{"formula": "NiAs-type PtBi", "expt.": "volume 22.13 Å³/atom (diffraction)", "xc": "DFT-PBEsol", "volume per atom [Å³ per atom]": 22.6}
{"formula": "K2CoAlF7", "sg": "Imma", "xc": "DFT-r2SCAN", "net magnetic moment μ [μB/atom]": 0.00}
{"formula": "LuAu2In", "sg": "Fm-3m", "xc": "DFT-PBE", "electronic density of states near the Fermi level (within about 0.2 eV) [states/eV per atom]": 0.419, "⟨v_F⟩ [10⁵ m/s]": 9.007}
{"formula": "CdMgZn2Se4", "sg": "P-42m", "xc": "PBE+D3(BJ)", "electron effective mass m* [m_e]": 0.11}
{"formula": "Al4AsN3", "sg": "P-43m", "xc": "AM05", "remark": "doubtful: it includes the strain energy of another functional's geometry", "formation enthalpy [eV atom⁻¹]": -0.73}
{"formula": "Cd2VAsO7", "sg": "C2/m", "case": "applied [100]–[010] shear of +3.6%", "xc": "DFT (LDA)", "average nearest-neighbor distance [angstrom]": 1.783, "smallest first-neighbour distance of cadmium [angstrom]": 2.176, "maximum first-shell Cd–neighbour separation r_max [angstrom]": 2.347}
{"formula": "SnSrFeBiO6", "sg": "F-43m", "xc": "DFT-PBEsol", "remark": "not the ground state", "crystallographic density D_x [g/cm3]": 7.076, "average nearest-neighbor distance [angstrom]": 2.093, "cell parameter a [angstrom]": 8.105, "mean Sn-site bond distance (CN = 12) [angstrom]": 2.871}
{"formula": "Mn3Co6Ga2Si", "sg": "I4/mmm", "case": "+1% biaxial strain parallel to (001)", "xc": "DFT-PBE", "electronic density of states near the Fermi level (within about 0.4 eV) [states/eV per atom]": 0.475, "DOS spin polarization near E_F [%]": 71.63, "largest local magnetic moment (spin contribution) [μB]": 2.743}
{"formula": "Rb2Sn2O3", "sg": "R-3m", "case": "+0.5% biaxial strain parallel to (0001)", "xc": "HSE06@PBE", "calculated minimum direct energy gap [eV]": 1.909}
{"formula": "Mo4S3Se4Te", "sg": "Pm", "xc": "HSE06@PBE", "calculated minimum direct energy gap [eV]": 1.566}
{"formula": "O3-NaCoO2", "sg": "R-3m", "xc": "GW (G₀W₀@PBE)", "calculated energy gap [eV]": 1.94}
{"formula": "cubic perovskite BaTiO3", "case": "+1.5% strain applied along the [111] axis", "expt.": "unstrained BaTiO3 (E2_1 (perovskite type), Pm-3m): a = 3.98 Å (listed as cubic, diffraction); unstrained BaTiO3 (cubic perovskite, Pm-3m): density 6 g/cm³ (approximate)", "xc": "DFT-PBEsol", "cell parameter a [angstrom]": 3.984, "crystallographic density D_x [g/cm3]": 6.123, "average nearest-neighbor distance [angstrom]": 2.154, "smallest first-neighbour distance of oxygen [angstrom]": 1.992, "maximum first-shell O–neighbour separation r_max [angstrom]": 1.992, "mean lateral strain ε_lat [%]": -0.311}